Crystal	Symmetry	System	Functional	Remark	Result	lab value
orthorhombic TaVN2	Pmm2, orthorhombic	-	vdW-DF-cx	-	density of states within about 0.2 eV of the Fermi energy 0.093 states/eV per atom	-
B2 ScRh	Pm-3m, cubic	-	PET-OMat-S (machine-learned potential)	-	Hill-averaged shear modulus GH 66.39 GPa; Hill-averaged Young's modulus 171.1 GPa; second-order elastic constant C11 256.7 GPa; second-order elastic constant C12 74.37 GPa; second-order elastic constant C44 53.58 GPa; Poisson's ratio from the Hill-averaged bulk and shear moduli 0.289	-
orthorhombic SnHfO4	Cmmm, orthorhombic	-	PW91	doubtful: it includes the strain energy of another functional's geometry	ΔHf -2.56 eV/atom	-
monoclinic WMoGe2Si2	Cm, monoclinic	under biaxial strain of -1% in the (010) plane	DFT (PBE)	-	mean atomic volume 14.3 Å3/atom	-
cubic BaSrZrSnO6	F-43m, cubic	-	LAK	-	electron effective mass m* 0.46 mₑ	-
monoclinic SbGaAs2	Pm, monoclinic	-	HSE06 hybrid DFT	-	theoretical band gap Eg 0.15 eV	-
GeCrTe3	R-3	+2% biaxial strain in the (0001) plane	DFT-LDA	-	maximum spin magnetic moment on a single atom 3.450 μ_B	unstrained GeCrTe3 (layered van der Waals crystal, ferromagnetic, R-3): ordered moment 3 μB (single crystal, for Cr, 10 K, magnetization)
CsSr2AsCl2	P-6m2	+2.25% shear strain between [0001] and [1-100]	DFT (PBEsol)	-	avg. NN distance rNN 3.149 Å; shortest Cs nearest-neighbour distance 3.354 Å; longest Cs bond length in the first coordination shell 3.433 Å	-